Calculated properties

- Ag2In2TiS4 (silver indium titanium sulfide) in P4_2/mcm, No. 132: r2SCAN+rVV10 E_form -0.62 eV per atom
- MnTiN2 (manganese titanium nitride) in I-42d, No. 122, (102) surface plane: r²SCAN surface energy σ 2.00 J/m²
- CdTe (cadmium telluride) in Pm-3n, No. 223: r2SCAN+rVV10 calculated minimum vertical gap between the valence and conduction bands 1.15 eV [expt.: CdTe (zinc blende, F-43m): band gap 1.5 eV]
- In3O4 (indium oxide) in Fd-3m, No. 227: r²SCAN E_form -1.65 eV per atom
- Ca3InN (calcium indium nitride) in Pm-3m, No. 221: r²SCAN minimum over directions of the r2SCAN phonon-limited resistivity ρ at 300 K 28.03 uOhm cm, r2SCAN electrical resistivity anisotropy ratio (max/min) 1.00, ρ_ph(77 K) from Ziman's formula with r2SCAN 5.08 uOhm cm, r2SCAN phonon-limited TCR at 300 K 0.359 % per K, Drude relaxation time at 300 K (r2SCAN) 12.1 fs, Drude plasma frequency calculated with r2SCAN 3.80 eV
- Ni4SiP7 in R3, No. 146: r²SCAN volume per atom 13.6 Å³/atom
- Sc3S4 in R-3m: r²SCAN unscreened plasma frequency along a 3.06 eV, ω_p (E ∥ b) 3.06 eV, ω_p (E ∥ c) 0.35 eV
- Sm3O3(PO4) in P2_1/c, No. 14: r²SCAN (remark: 4f levels left out) calculated band-gap energy 4.43 eV
- GaIrSe3 (gallium iridium selenide) in R3m, No. 160: r2SCAN+rVV10 bulk modulus K 51 GPa
- Li5Nb5WO18 (lithium niobium tungsten oxide) in P1, No. 1: r2SCANh (remark: without LO-TO splitting) highest-frequency Γ mode without LO–TO splitting 876 1/cm
- Ge2Si2IBr in P2/m, No. 10: HSE calculated minimum vertical gap between the valence and conduction bands 1.37 eV, calculated band-gap energy (incl. SOC) 1.24 eV
- Ge2N3H in P6_3/m, No. 176: HSE calculated minimum vertical gap between the valence and conduction bands 3.40 eV
- Mg2ZnSb2 in P3m1: r²SCAN volume per atom 24.6 Å³/atom
- CaB2O4 (calcium metaborate) in Pbcn, No. 60: HSE magnetic moment 0.00 μB/atom
- MgHf3S6 (magnesium hafnium sulfide) in I4_1/amd, No. 141, (001) surface plane: r2SCAN+rVV10 work function φ 4.11 eV
- Sr2LaN2 in R-3m: r2SCAN, with independent particles extinction coefficient κ of the film at a wavelength of 365 nm 1.12, film refractive index at 365 nm 2.08
- SrPb4Te5 (strontium lead telluride) in R-3m, No. 166: r2SCAN+rVV10 magnetic moment 0.00 μB/atom
- MnNiAl2 in I4/mmm: r²SCAN magnetic moment 0.00 μB/atom [expt.: Ni0.5Mn0.5Al (alloy, Pm-3m): saturation moment per atom 0.385 μB (4 K, vibrating sample magnetometry)]
- La3AlO6 (lanthanum aluminum oxide) in Cmc2_1, No. 36: r²SCAN r²SCAN fraction of the positive part of CTE(300 K) compensated by modes with γ_i < 0 0.00 %, fully quasi-harmonic mean linear thermal expansivity at T = 300 K computed with r2SCAN 9.7 ×10⁻⁶ K⁻¹
- HfSn2O6 (hafnium tin oxide) in Pnnm, No. 58, temperature: 300, grain: 20, mass of: Sn, mass: 178.5: Boltzmann equation in PET-MAD, on a structure that the potential relaxed and DFT didn't, with Sn's mass set to 178.5 κ_C/(κ_P + κ_C) at T = 300 K (MLIP-based phonon BTE, mass substitution on one element) 2.49 %, relative contribution of four-phonon processes to the scattering of heat-carrying modes at 300 K, from the Boltzmann transport equation with a machine-learned potential and one element's atomic mass modified 3.6 %, Λ_50 at 300 K (phonon BTE, MLIP, mass of one element changed) 82.1 nm, κ_L along a at 300 K (MLIP + BTE, one element's mass changed) 21.76 W m-1 K-1, lattice thermal conductivity along the b axis at 300 K from the Boltzmann transport equation using a machine-learning potential with the atomic mass of one element changed 26.73 W m-1 K-1, MLIP-based κ_ph parallel to c at 300 K from the Peierls–Boltzmann equation, with one element assigned a different atomic mass 40.37 W m-1 K-1
- WSeS (tungsten sulfoselenide) in P-6m2, No. 187, (0001) surface plane: r2SCAN+rVV10 surface energy σ 0.18 J/m²
- orthorhombic tungsten dioxide in Pnma, No. 62: HSE E_form -1.91 eV per atom [expt.: WO2 (P21/c): formation enthalpy -589.5 kJ/mol (298.15 K)]
- LaInSn3Se5 (lanthanum indium tin selenide) in R3m, No. 160, gap: HSE06, wavelength: 413, period: 113, width: 34, height: 170: Meep, on r2SCAN with the gap of HSE06 WGP extinction ratio at 413 nm 52.3 dB, wire-grid transmission for the passed polarisation at 413 nm 59 %
- Cs2MgP2O6 in R-3m, No. 166: r2SCAN+rVV10 volume per atom 14.5 Å³/atom